r2SCAN+rVV10 predicts that SnK₂SeTe (space group P2₁/m) has an atomic volume of 38.3 Å³ per atom. PET-OMAD-S (machine-learned potential) gives K2ZnGeCl6 (space group R3) (+3% biaxial strain in the (10-10) plane, other dimensions held) (remark: without LO-TO splitting) a highest optical phonon frequency at Γ of 343 cm^-1. DFT (PBEsol) gives BiAg₃Se₄ (space group C2/m) an atomic volume of 22.2 Å³ per atom. HSE06 hybrid DFT predicts that WTi (space group P2₁/m) has an atomic volume of 16.1 Å³ per atom. r2SCAN+SOC gives Pb₅SSe₂Te₂ (space group I4mm) a heat of formation of -0.48 eV/atom. revTPSS predicts that Ba2LaSbO6 (space group R-3) has an atomic volume of 16.2 Å³ per atom. HSE06 hybrid DFT gives Ag₆Mg₄SrBa (space group P6/mmm) a N(E) within ~0.4 eV of EF of 0.403 states/eV per atom, a largest normal-mode wavenumber at the simulation cell's Brillouin-zone center of 243.5 cm^-1 and a mixing energy relative to SrMg₂Ag₃ and BaMg₂Ag₃ in the P6/mmm structure of -1.337 meV per atom. DFT (PBEsol) gives Sr2Ir2GaGe (space group P4mm) a basal-plane resistivity scaling figure of merit (ρ0λ) of 21.75 10⁻¹⁶ Ω m², a ρλ along the c-axis of 19.34 10⁻¹⁶ Ω m², a ν_VRH of 0.206, a longitudinal wave velocity of the polycrystalline aggregate of 3.456 km s⁻¹, a polycrystalline shear wave velocity of 2.103 km s⁻¹ and a ΘD (elastic) of 244.4 K. EAM (force field) predicts that WTa₂Zr (space group P4/mmm) has an atomic volume of 18.2 Å³ per atom. HSE06 hybrid DFT gives PbZrO3 (space group P21/m) (at 16 GPa) a calculated band gap of 3.67 eV. PET-OMAD-S (machine-learned potential) gives HfCs₂Cl₄Br₂ (space group C2/m) a lowest optical-branch frequency at the BZ center (negative for an imaginary mode) of 33.96 cm^-1. PBEsol+DMFT predicts that Mn₃HgSTe₃ (space group Amm2) (lattice fixed to that of HgZn₃STe₃) has a largest screened d-shell local moment in the paramagnetic phase of 4.264 Bohr magnetons and a largest instantaneous d-shell moment m_inst of 4.324 Bohr magnetons. DFT (PBEsol) gives SnBeSb₂ (space group I4̄2d) an elastic constant C44 of 37.73 GPa, a ν_VRH of 0.252, a longitudinal wave velocity of the polycrystalline aggregate of 4.081 km s⁻¹, a polycrystalline shear wave velocity of 2.350 km s⁻¹ and a ΘD (elastic) of 256.9 K. SevenNet-l3i5 (machine-learned potential) gives Ba2Sc2P2N (space group I4/mmm) an elastic constant C44 of 1.82 GPa, a ν_VRH of 0.263, a longitudinal wave velocity of the polycrystalline aggregate of 3.551 km s⁻¹, a polycrystalline shear wave velocity of 2.013 km s⁻¹ and a ΘD (elastic) of 223.0 K. PBEsol+U gives SrZnO2 (space group R-3m) an atomic volume of 18.2 Å³ per atom. In experiments on SrZnO2 (Pnma), the volume is 13.90 Å³/atom (diffraction). PET-OMat-S (machine-learned potential) predicts that In₂Mg₆Ba (space group P4/mmm) has an atomic volume of 27.0 Å³ per atom.